{"compound": "monoclinic C2H4N2O2", "space_group": "#14", "method": "r²SCAN+D3(BJ)", "ΔEf [eV/atom]": -0.5, "experimental value": "formation enthalpy -331 kJ/mol (from enthalpy of combustion)"}
{"compound": "MnS2", "space_group": "P63mc", "system": "-3.6% biaxial strain in the (0001) plane", "method": "r²SCAN+rVV10", "atomic volume [Å3/atom]": 18, "experimental value": "unstrained MnS2 (Pa-3): volume 18.76 Å³/atom (diffraction)"}
{"compound": "tetragonal Fe1 Ir1 Ti2", "space_group": "#123", "method": "DFT (PBEsol)", "remark": "without LO-TO splitting", "top zone-centre optical mode [1/cm]": 358}
{"compound": "ScOs2Ge2", "space_group": "I4/mmm", "method": "DFT-LDA", "atomic volume [Å3/atom]": 16}